When ScYN2 (space group P3m1, no. 156) is calculated with DFT-PBEsol, the lattice constant a is 3.303 Å, the lattice constant c is 16.17 Å, the density is 5.279 g/cm³, the mean distance to the nearest neighbour is 2.320 Å, the shortest distance from Sc to its first shell of neighbours is 2.288 Å and the longest distance from Sc to its first shell of neighbours is 2.292 Å.
We ran DFT-PBEsol on PbAg2AsI (space group P3m1, no. 156) (ε_biax = +0.75% in the (0001) plane) and found that its lattice constant a is 4.451 Å, its lattice constant c is 7.842 Å, its density is 7.710 g/cm³, its mean distance to the nearest neighbour is 2.719 Å, its shortest distance from I to its first shell of neighbours is 2.946 Å and its longest distance from I to its first shell of neighbours is 3.580 Å.
When CrCuS2 (space group R-3m, no. 166) (uniaxial [0001] strain of -3%) is calculated with DFT-PBEsol, the lattice constant a is 3.521 Å, the lattice constant c is 19.68 Å, the density is 4.236 g/cm³, the mean distance to the nearest neighbour is 2.153 Å, the shortest distance from S to its first shell of neighbours is 2.085 Å and the longest distance from S to its first shell of neighbours is 2.358 Å. Experiment gives unstrained CrCuS2 (rhombohedral, R-3m) a = 3.482, c = 18.686 Å.
When zircon-type ScPO4 (space group I41/amd) (-0.75% uniaxial strain along [110]) is calculated with DFT-PBEsol, the lattice constant a is 6.575 Å, the lattice constant c is 5.793 Å, the density is 3.712 g/cm³, the mean distance to the nearest neighbour is 1.645 Å, the shortest distance from Sc to its first shell of neighbours is 2.148 Å and the longest distance from Sc to its first shell of neighbours is 2.253 Å. In the lab, unstrained ScPO4 (I41/amd) shows a = 6.574, c = 5.791 Å (diffraction). In the lab, unstrained ScPO4 (tetragonal, I41/amd) shows a density of 3.7 g/cm³.